## tetragonal TiRh4Zn2Ge (P4/mmm, tetragonal), P4/mmm-ordered, unlike-pair fraction 67%
HSE results
remark: doubtful: it includes the strain energy of another functional's geometry
relative energy vs. the P4/mmm ordering with 100% heteroatomic pairs: 14.21 meV per atom

## tetragonal Na2Zn2BiAs (P-4m2, tetragonal)
optB88-vdW results
formation energy: -0.2 eV/atom

## Sc4ZrFe5 (P4/mmm)
HSE results
remark: doubtful: it relaxed to a cell whose proportions differ from the given one's by over 8%
calculated E_g: 0.0 eV

## monoclinic Ti6Sb2O (C2/m, monoclinic)
r²SCAN results
formation energy: -0.9 eV/atom

## triclinic InSe2 (P1, triclinic)
LAK results
volume per atom: 32 Å^3/atom

## In3Al3P2As4 (P3m1), +1.5% biaxial strain in the (0001) plane, other dimensions held
HSE results
mean distance to the closest neighbouring atom: 2.500 Å
minimum distance from In to its nearest neighbors: 2.575 Å
maximum first-shell bond length around indium: 2.654 Å

## cubic TaPtSi (F-43m, cubic)
r²SCAN results
volume per atom: 18 Å^3/atom

## C6Cl4O2 (P21/c), +3% biaxial strain in the (001) plane
r²SCAN+D3(BJ) results
volume per atom: 17 Å^3/atom
experiment: unstrained C6Cl4O2 (P21/c): volume 17.01 Å³/atom (100 K, diffraction)

## orthorhombic LaPdSi2 (Cmcm, orthorhombic), biaxially strained by +2.25% in the (001) plane
HISS+SOC results
volume per atom: 20 Å^3/atom

## D03-ordered triiron aluminide, biaxially strained by -2% in the (111) plane
EAM (force field) results
volume per atom: 12 Å^3/atom

## UIr2Ge2 (I4/mmm)
HSE results
remark: not the ground state
calculated E_g: 0.0 eV

## trigonal CoPtNi (P3m1, trigonal), biaxially strained by +3% in the (11-20) plane
LDA results
net spin moment: 0.9 μB per atom